Computed values

Q: What does r²SCAN give for K$_{2}$AuTaO$_{4}$ (space group #123)?
A: The calculated band gap is 2.31 eV.

Task: estimate the HSE result for Cs$_{3}$VTe$_{4}$ (space group #62).
Answer: calculated band gap 1.73 eV

Task: estimate the GW (G0W0@r2SCAN) result for ordered In$_{0.5}$Ga$_{0.5}$Te (space group #58) (start: r²SCAN).
Answer: calculated band gap 1.74 eV

Task: estimate the HSE06+D3 result for CuI (space group #62).
Answer: calculated band gap 2.66 eV
Experiment gives CuI (F-43m) a band gap of 3.12 eV.